Simulation summary

Crystal; Symmetry; Case; Functional; Remark; Result; measured
C15 ScNi2; -; Ni-site Zn, 25% Zn-doped; mBEEF; -; electronic density of states near the Fermi level (within about 0.4 eV) 0.632 states/eV per atom; -
Cu4O3; I41/amd; -; BLYP; -; "electronic density of states near the Fermi level (within about 0.4 eV) 0.415 states/eV per atom; spin polarization near the Fermi level 7.71 %; largest local spin magnetic moment μ_spin 0.298 μ_B"; ordered moment = 0.46 μB (for Cu, on Cu²⁺, the only magnetic site, by neutron diffraction, on a natural single crystal)
ordered Sc2Ni3Si0.5Ge0.5; P-3m1; -; LDA; -; electronic density of states near the Fermi level (within about 0.4 eV) 0.635 states/eV per atom; -
Fe3Ga; Pm-3n; neutral Fe-on-Ga antisite defect, 32-atom supercell; r²SCAN; -; "electronic density of states near the Fermi level (within about 0.4 eV) 0.600 states/eV per atom; spin polarization near the Fermi level -38.99 %; cell spin magnetic moment 63.61 μ_B; largest local spin magnetic moment μ_spin 2.798 μ_B"; -
TaPdTe2; P21/c; -; r2SCAN+D3(BJ); -; electronic density of states near the Fermi level (within about 0.4 eV) 0.381 states/eV per atom; -
TaMo3Se8; Imm2; Bi substituting for Mo (site 2 of 2), 1 in 6; r²SCAN; -; electronic density of states near the Fermi level (within about 0.4 eV) 0.448 states/eV per atom; -
TaSn2SSe5; P3m1; neutral Se vacancy (site 4 of 5), 36-atom cell; HSE06+D3(BJ); -; electronic density of states near the Fermi level (within about 0.4 eV) 0.206 states/eV per atom; -
NbPt12Al3; P4/mmm; neutral Al-site vacancy (site 1 of 2), 32-atom supercell; PBEsol; -; electronic density of states near the Fermi level (within about 0.4 eV) 0.558 states/eV per atom; -
La8Si5As; I-4; neutral B at an interstitial site, 28-atom supercell; r2SCAN+SOC; -; electronic density of states near the Fermi level (within about 0.4 eV) 0.564 states/eV per atom; -
Ca3Nb3Ir6Al2Zn; F222; -; PBEsol; -; "electronic density of states near the Fermi level (within about 0.4 eV) 0.667 states/eV per atom; formation energy referenced to the I-4m2 phases of CaNbIr2Al and CaNbIr2Zn -5.358 meV per atom"; -
Mg4Bi3; I-43d; neutral Bi-on-Mg antisite defect, 28-atom supercell; LDA; -; electronic density of states near the Fermi level (within about 0.4 eV) 0.463 states/eV per atom; -
D022 vanadium trialuminide; -; Al-site Pb (site 1 of 2), 1/27 substitution; PBEsol; -; electronic density of states near the Fermi level (within about 0.4 eV) 0.357 states/eV per atom; -
SrMgPd5P2; P4/mmm; neutral Mg-on-Sr antisite, 36-atom cell; r²SCAN; -; electronic density of states near the Fermi level (within about 0.4 eV) 0.308 states/eV per atom; -
ordered Sr0.25Ca0.75Au; P4/mmm; -; rMS-RPBEl; -; electronic density of states near the Fermi level (within about 0.4 eV) 0.606 states/eV per atom; -
VNi2Te3; P21/m; -; HSE03; -; electronic density of states near the Fermi level (within about 0.4 eV) 0.422 states/eV per atom; -
TaNi6Cu5; P2/m; neutral Cu-site vacancy (next to 3 Cu, 8 Ni and 1 Ta), 24-atom supercell; HSE06; -; electronic density of states near the Fermi level (within about 0.4 eV) 0.356 states/eV per atom; -
LaY3Ag2; P4/mmm; -; optPBE-vdW; -; electronic density of states near the Fermi level (within about 0.4 eV) 1.167 states/eV per atom; -
Ca2Pd4InSb3; P-4m2; neutral Ca-on-Pd antisite defect (site 2 of 3), 30-atom supercell; HSE06; -; electronic density of states near the Fermi level (within about 0.4 eV) 0.359 states/eV per atom; -
Co4PtNi3; Pmma; neutral Co-site vacancy (site 2 of 2), 32-atom supercell; N12; -; "electronic density of states near the Fermi level (within about 0.4 eV) 1.236 states/eV per atom; spin polarization near the Fermi level -69.90 %; cell spin magnetic moment 33.82 μ_B; largest local spin magnetic moment μ_spin 1.723 μ_B"; -
blue gold (AuIn2); -; -; r2SCAN+D3(BJ); -; electronic density of states near the Fermi level (within about 0.4 eV) 0.327 states/eV per atom; -
In3NAsSb; Cm; neutral In-site vacancy (site 1 of 3), 36-atom supercell; r²SCAN; -; electronic density of states near the Fermi level (within about 0.4 eV) 0.141 states/eV per atom; -
Mg9LaRh3; P-1; neutral Rh-on-Mg antisite defect (next to 8 Mg and 2 Rh), 26-atom supercell; MS-B86bl; -; electronic density of states near the Fermi level (within about 0.4 eV) 0.654 states/eV per atom; -
ordered In0.2Ga0.8As0.6Sb0.4; R3m; Ga-site Pb (next to 3 As and 1 Sb), 1/12 substitution; HSE06; -; electronic density of states near the Fermi level (within about 0.4 eV) 0.086 states/eV per atom; -
PdGa5; I4/mcm; Pd-site Ni, 1/4 substitution; r2SCAN+rVV10; doubtful; electronic density of states near the Fermi level (within about 0.4 eV) 0.222 states/eV per atom; -